DFT-PBEsol predicts that Fe4Ti3Si in Im-3m (at 5 GPa) has a calculated band gap of 0.00 eV.

DFT (r2SCAN) gives V5Si in Cmmm (at 5 GPa) a volume of 12.7 Å³/atom.

r2SCAN+rVV10 predicts that VNi in Amm2 has a formation energy of -0.10 eV/atom.

DFT (r2SCAN) gives VTaSiC3 in P3m1 a volume of 12.0 Å³/atom.

DFT-PBEsol gives Sc4IrCu3 in P4/mmm a density of states within about 0.2 eV of the Fermi level of 0.728 states/eV per atom, a shear modulus (Hill average) of 43.16 GPa, a Young's modulus (Hill average) of 114.8 GPa, an elastic constant C11 of 148.7 GPa, an elastic constant C12 of 97.87 GPa and an elastic constant C13 of 91.88 GPa.

hybrid DFT (HSE06) predicts that a sheet of ordered GeS1.5Se0.5 has an ionization potential of 6.38 eV.

PBEsol+DMFT predicts that Sc2CuO4 in I4/mmm has a largest lasting moment of a d shell in the paramagnet of 0.235 μB, a largest instantaneous moment of a d shell of 0.808 μB and a mass enhancement of the quasiparticles of 2.168.

DFT (r2SCAN) gives Ni2Cu3 in Immm (+2% (100) biaxial strain) a density of states within about 0.2 eV of the Fermi level of 0.888 states/eV per atom, a spin polarisation near the Fermi level of -59.62 % and a largest spin moment on one atom of 0.478 μB.

PET-OMat-S (machine-learned potential) predicts that Li4YSc3Te8 in C2/m has a shear modulus (Hill average) of 25.69 GPa, a Young's modulus (Hill average) of 63.89 GPa, a Poisson's ratio (Hill average) of 0.243, a longitudinal speed of sound in a polycrystal of 3.906 km/s, a transverse speed of sound in a polycrystal of 2.275 km/s and an elastic Debye temperature of 251.7 K.

rigid-ion Morse (force field) predicts that Sr3Sc2O6 in I4/mmm (+6.75% shear strain between [100] and [001]) has an energy relative to the unstrained cell of 7.255 meV/atom and a shear stress of 2.230 GPa.

PBEsol+U predicts that Ca2VO4 in I-42d (AFM stacking of FM (001) layers) has a largest spin moment on one atom of 0.925 μB.

PET-OMAD-S (machine-learned potential) gives MgCoNi3O8 in R-3m (-3% (11-20) biaxial strain) a volume of 9.6 Å³/atom.

PET-OMat-S (machine-learned potential) gives Hf6NiGa2 in P-62m an elastic constant C44 of 71.63 GPa, a Poisson's ratio (Hill average) of 0.305, a longitudinal speed of sound in a polycrystal of 3.893 km/s, a transverse speed of sound in a polycrystal of 2.061 km/s and an elastic Debye temperature of 255.4 K.

DFT-PBEsol predicts that CoAgSn6 in R-3 (remark: without LO-TO splitting) has a highest zone-center phonon of 255 cm-1.

DFT (LDA) gives WSe2 in P-6m2 (at 2 GPa) a volume of 20.6 Å³/atom. As measured, WSe2 (P63/mmc) at ambient pressure has a volume of 20.15 Å³/atom (diffraction).

hybrid DFT (HSE06) gives MgCd3Zn2S6 in P3m1 (-1% (11-20) biaxial strain) an electron effective mass of 0.21 m_e.

DFT-PBEsol gives Rb2CoF4 in I4/mmm (spin-unpolarized) a density of states within about 0.4 eV of the Fermi level of 0.593 states/eV per atom and an energy relative to the ferromagnetic start of 650.7 meV per Co atom.

LAK gives PbAl2O4 in P2_1/m an electron effective mass of 0.88 m_e.

hybrid DFT (HSE06) predicts that VSn2PtSe8 in P3m1 has a magnetic moment of 0.09 μB/atom.

optB88-vdW gives GeSi5 in P2/c a calculated band gap of 0.73 eV.

rVV10 gives HfMo2O8 in P-3m1 (remark: doubtful: it relaxed to a cell whose proportions differ from the given one's by over 8%) an electron effective mass of 0.93 m_e.

GW (G0W0@r2SCAN) gives Sr3MoO6 in C2/m (-2.25% strain along the [010] axis, no transverse cell relaxation) a calculated smallest direct gap of 4.201 eV.

hybrid DFT (HSE06) gives LuVPO in Pmma (-1% (100) biaxial strain) a calculated band gap of 1.21 eV.

DFT-PBEsol predicts that Sr2BiI in P4/mmm has a volume of 37.9 Å³/atom.